According to r2SCANh, NaIrTe2 [P-3m1, #164] has a computed Eg of 1.28 eV.
At the r²SCAN level, CrFe4Ni [F-43m] shows an electronic DOS in a window of about ±0.2 eV centered on the Fermi energy of 0.769 states/eV per atom, a spin polarisation in the vicinity of the Fermi level of -33.22 % and a largest atomic spin magnetic moment of 3.344 μB.
Experimentally, Ag2Te (P21/c) has a band gap of 0.01 eV (absorption derived from THz-to-UV reflectivity). At the HSE06 level, Ag2Te [P6_3/mmc, #194] shows a computed Eg of 0.00 eV.
According to LDA, ZnCd4S2Se3 [Imm2, #44] has a heat of formation of -0.61 eV atom⁻¹.
At the GW (G₀W₀@HSE06) level, MgAl2TiO6 [R3] (-3.6% uniaxial strain along [0001], other dimensions held) shows a computed min. direct gap of 6.368 eV.
At the HLE17 level, Cs2MoF5 [P4/mmm, #123] (+1.5% biaxial strain in the (001) plane, other dimensions held) (remark: not the ground state) shows a largest atomic spin magnetic moment of 2.665 μB.
At the r2SCAN+D3(BJ)-ATM level, BaSrLa4Zn2O10 [I422, #97] shows a heat of formation of -3.10 eV atom⁻¹.
At the PBEsol level, β-W (+1.2% biaxial strain in the (110) plane) shows a lowest optical phonon frequency at Γ (imaginary shown as negative) of 95.70 1/cm.
According to HSE06, Nb3Ta4Mo [P4/mmm, #123] has an electronic DOS in a window of about ±0.2 eV centered on the Fermi energy of 1.060 states/eV per atom.
At the PBEsol level, Ti3Sn [Pmmn, #59] shows a resistivity ρ at 300 K of 114.3 uOhm cm.
According to HSE06, Y2LiSn [P4/mmm] has an electronic DOS in a window of about ±0.2 eV centered on the Fermi energy of 0.682 states/eV per atom, a Fermi velocity averaged over the Fermi surface of 3.666 10⁵ m/s, a Voigt–Reuss–Hill shear modulus of 35.45 GPa, a polycrystalline Young's modulus (Hill) of 86.77 GPa, an elastic constant C11 of 97.56 GPa and an elastic constant C12 of 21.45 GPa.
At the MACE-MPA-0 (machine-learned potential) level, In4Al2N3P3 [C222, #21] shows an average volume per atom of 18.3 Å3/atom.
According to r2SCAN+SOC, CdInGaSe2Te2 [C2, #5] (at 2 GPa) has an average volume per atom of 29.7 Å3/atom.
At the PBEsol+DMFT level, Co4Ni3Pt3Cu2 [I4/mmm, #139] shows a max. long-lived d moment (PM state) of 1.324 μB, a max. d-shell μ_inst of 1.797 μB and a quasiparticle mass enhancement of 2.866.
According to HSE06, Cd2HfO4 [C2/m, #12] (remark: without LO-TO splitting) has a top zone-centre optical mode of 691 1/cm.
At the RPA@r2SCAN level, SrAuIn2Ge [I4mm, #107] shows a heat of formation of -0.48 eV atom⁻¹.
At the PET-OMat-S (machine-learned potential) level, Ta3W2Ti [P4/mmm] shows a Voigt–Reuss–Hill shear modulus of 48.18 GPa, a polycrystalline Young's modulus (Hill) of 133.2 GPa, an elastic constant C11 of 274.1 GPa, an elastic constant C12 of 152.8 GPa, an elastic constant C13 of 148.9 GPa and an elastic constant C33 of 252.3 GPa.
According to optPBE-vdW, Ta2VMnCo2 [C2/m, #12] has a computed Eg of 0.00 eV.
According to PET-MAD-S 1.6+D3(BJ) (machine-learned potential), SrMgZn2H8 [Cmmm, #65] has an average volume per atom of 10.6 Å3/atom.
According to HSE06, IrPt2Sn [P4/mmm, #123] has an elastic constant C13 of 189.7 GPa, an elastic constant C33 of 373.3 GPa, an elastic constant C44 of 113.6 GPa, a polycrystalline Poisson's ratio ν (Hill average) of 0.320, a polycrystalline P-wave velocity of 4.591 km s⁻¹ and an aggregate shear-wave velocity VS of 2.361 km s⁻¹.
At the HSE06 level, TaCuAl [Imma, #74] (remark: without LO-TO splitting) shows a top zone-centre optical mode of 502 1/cm.
According to SCAN+rVV10, Mg2ZnCdTe4 [I-4] has a computed min. direct gap of 2.120 eV.
At the SCAN+rVV10 level, Ba2InO3Cl [P4/nmm] shows a heat of formation of -2.68 eV atom⁻¹.
According to PBEsol+DMFT, Cu2MnZrSe4 [Amm2, #38] (on the lattice of Cu2MnZrS4) has a max. long-lived d moment (PM state) of 4.572 μB and a max. d-shell μ_inst of 4.622 μB.
Experimentally, TiN (osbornite, Fm-3m) has a formation enthalpy of -337.6 kJ/mol (298 K). At the TPSS level, TiN [P-62m] (remark: doubtful: it includes the strain energy of another functional's geometry) shows a heat of formation of -1.38 eV atom⁻¹.
At the mBEEF level, HfZr3Ge2N2 [P3m1, #156] shows an electronic DOS in a window of about ±0.2 eV centered on the Fermi energy of 0.376 states/eV per atom.
At the BLYP level, Cd3PbS4 [Pm-3m, #221] shows a B0 of 54 GPa.
According to PBEsol, LaFe2C2 [I4/mmm, #139] has an electronic DOS in a window of about ±0.2 eV centered on the Fermi energy of 0.680 states/eV per atom, a Voigt–Reuss–Hill shear modulus of 90.88 GPa, a polycrystalline Young's modulus (Hill) of 231.4 GPa, an elastic constant C11 of 313.6 GPa, an elastic constant C12 of 96.12 GPa and an elastic constant C13 of 118.6 GPa.
According to N12, MgAu2Al [Fm-3m, #225] has a computed Eg of 0.00 eV.
At the HISS level, InGeSb2 [R-3m] shows a computed Eg of 0.00 eV.
According to AM05, TiAu2Cu [P4/mmm, #123] has a heat of formation of -0.26 eV atom⁻¹.
According to HSE06, Gd2Ni2Si5Ge [Amm2, #38] has a magnetic moment per atom of 1.41 Bohr magnetons per atom.